PET-OMat-S+D3(BJ) (machine-learned potential) gives the Sb_{Se} defect in ZrHf2S5Se (space group No. 156) (1/4 substitution) a substitution energy of 2.5 eV.

GGA-PBEsol predicts that the (100) face of rutile (titania) (t_film = 4.6 Å) has an ionization potential of 8.0 eV. When TiO2 (P42/mnm) is measured, the ionisation energy is 7.67 eV (single crystal, (110) face, UPS work function plus XPS valence-band edge).

GGA-PBE predicts that B substituting for N (next to 1 Hf, 1 Ti and 4 Zr) in HfZr2Ti2N5 (space group Cm) (1 in 15) has a density of states within about 0.4 eV of the Fermi level of 0.364 states/eV per atom.

GGA-PBE predicts that Al12Ga6P3Si2As13 (space group No. 143) (dopants far apart) (remark: doubtful: it includes the strain energy of another functional's geometry) has an interaction energy of the pair (negative for attraction) of -0.131 eV.

GGA-PBEsol predicts that IrLaP (space group No. 109) has a density of states within about 0.2 eV of the Fermi level of 0.621 states/eV per atom.

r²SCAN predicts that a thin (11-20)-oriented layer of GaInNAs (thickness: approx. 7 Å, indexing: ordered cell) has a calculated band gap of 0.2 eV.

r²SCAN gives PbBiK (space group No. 74) a density of 7.014 g/cm³, a mean distance to the nearest neighbour of 3.503 Å, a lattice constant a of 6.515 Å, a lattice constant b of 6.891 Å, a lattice constant c of 9.602 Å and a mean distance from Bi to its 6 nearest neighbours of 3.398 Å.

PBE+D3(BJ) gives a sheet of HfSn4S10 (space group C2/m) (1 layer) (remark: doubtful: the k-mesh, or the interpolation on it, may be too coarse) a mean distance to the nearest neighbour of 2.565 Å, a height between the outermost atoms of 3.020 Å, a lattice constant a of 3.705 Å and a lattice constant b of 31.52 Å.

GGA-PBEsol gives the Cu_{Ni} defect in NiCo3Si4 (space group No. 146) (1/4 substitution) a lattice constant a of 6.226 Å, a lattice constant c of 7.666 Å, a mean distance from the doped site to its 13 nearest neighbours of 2.539 Å and a change in volume per atom of 0.621 %.

GGA-PBE gives the neutral Co_{i} defect in NiCoV2Si2 (space group No. 115) (24 atoms/cell) a largest shift of a host atom of 0.091 Å.

PBE+D3(BJ) predicts that a 2D slab of 4H-tin(IV) sulfide (2-layer) has a mean electron effective mass of 0.38 electron masses.

GGA-PBE gives the (001) face of bismuth selenide chloride (space group No. 62) (t_film = 7.8 Å) (remark: doubtful: this method may have relaxed the cell to another structure than the given one) a mean distance to the nearest neighbour of 2.806 Å, a distance between the film's outermost nuclei of 7.276 Å and a shortest distance between two atoms of 2.698 Å.